Simulation summary

Calculations on Fe3Co4Ga intermetallic [P4/mmm, tetragonal] with GGA-PBEsol yield a net spin moment of 1.76 Bohr magnetons per atom.
Calculations on Mn4FePd3 [Pmmm] (on the lattice of Mn4FeNi3) with GGA-PBEsol yield a net spin moment of 1.94 Bohr magnetons per atom.
With MS1, we obtain for MnNi6Al [P4/mmm] a net spin moment of 0.83 Bohr magnetons per atom. When MnNi6Al (alloy, Pm-3m) is measured, the saturation moment per atom is 0.4662 μB (vibrating sample magnetometer down to 4.2 K).
With r²SCAN, we obtain for CaCrIrGe2 (calcium chromium iridium germanide) [I-4m2, tetragonal] a net spin moment of 0.58 Bohr magnetons per atom.